First-principles data

Formula & Space group & System & Functional & Computed bandgap [eV] & measured \\
\hline
Cu2ScGaO4 & P-3m1 & - & GGA-PBEsol & 0.86 & - \\
intermetallic Sr2Ga3Al5 & P2 & -3.6% uniaxial strain along [001] & TPSS & 0.00 & - \\
MgCdSe2 & P3m1 & - & TASK & 2.87 & - \\
scandium indium nitride ScIn3N4 & Pm-3m & +1.2% uniaxial strain along [111] & GGA-PBE & 0.00 & - \\
cubic perovskite KNiF3 & - & - & r²SCAN & 3.16 & band gap 6.2 eV (cubic perovskite, approximate value) \\
zirconium vanadium oxide Zr3VO8 & Pm-3m & - & GGA-PBE & 0.00 & - \\
Al1 B1 In2 Sb4 & P-4m2 & - & revTPSS & 0.00 & - \\
Ta2VC3 & Immm & - & SCAN & 0.00 & - \\
zirconium titanium nitride ZrTi2N3 & P-3m1 & -0.75% uniaxial strain along [0001] & LAK & 0.00 & - \\
lithium ruthenium iridium oxide Li4RuIrO6 & C2 & +2.4% biaxial strain in the (010) plane & GGA-PBEsol & 0.00 & - \\
α-Al2O3 & R-3c & - & GGA-PBEsol & 6.03 & band gap 8.7 eV (α, single crystal) \\
barium titanium tin oxide Ba2TiSnO6 & Pmm2 & - & GGA-PBE & 1.66 & - \\
HgInSnO4 & Pmc21 & - & LDA+U & 0.00 & - \\
S3 Se1 Te1 Zn5 & R3m & - & r²SCAN0 & 2.11 & - \\
hafnium molybdenum nitride HfMo2N3 & P-3m1 & on the lattice of HfTa2N3 & AM05 & 0.00 & - \\
Ge1 O4 Sn1 & P-421m & +3% shear strain between [001] and [110] & GGA-PBEsol & 0.95 & - \\
intermetallic CoCd & P-6m2 & on the lattice of CoZn & SCAN & 0.00 & - \\
ReBiO4 & Cmcm & -3% uniaxial strain along [001], other dimensions held & GGA-PBE & 0.00 & - \\
beta-Ge3N4 & - & - & HSE06@PBE & 3.30 & - \\
Ga4 S3 Se1 & P-6m2 & - & HSE06@PBE & 2.09 & - \\
I2 K2 Na2 O1 & I4/mmm & at 2 GPa & r²SCAN+D3(BJ) & 2.09 & - \\
niobium vanadium carbide NbVC & P3m1 & +1.5% biaxial strain in the (11-20) plane & vdW-DF-cx & 0.00 & - \\
magnesium zinc oxide Mg3ZnO4 & Pm-3m & at 5 GPa & r²SCAN & 3.21 & - \\
B1 RbH & - & -3% biaxial strain in the (001) plane & LDA & 2.43 & unstrained RbH (Fm-3m): band gap 4.91 eV (powder, optical transmission) \\
lead gallium niobium oxide Pb2GaNbO6 & P4/mmm & +1% biaxial strain in the (100) plane & HSE06@PBE & 2.81 & - \\
Si2GeSn & P-4m2 & -1% uniaxial strain along [001] & LDA & 0.15 & - \\
zirconium titanium selenide ZrTiSe4 & P-4m2 & at 1 GPa & r²SCAN & 0.19 & - \\
beta-InSe & - & - & PBE+D3 & 0.28 & band gap 1.28 eV \\
Si2CGe & P-6m2 & - & LDA & 0.00 & - \\
copper tin oxide CuSnO2 & - & sheet, +1.6% biaxial strain in its plane & RPBE & 0.00 & - \\
TlInN2 & P3m1 & - & PBE0 & 0.82 & - \\
Ge1 O5 W1 & I4mm & - & GGA-PBE & 1.83 & - \\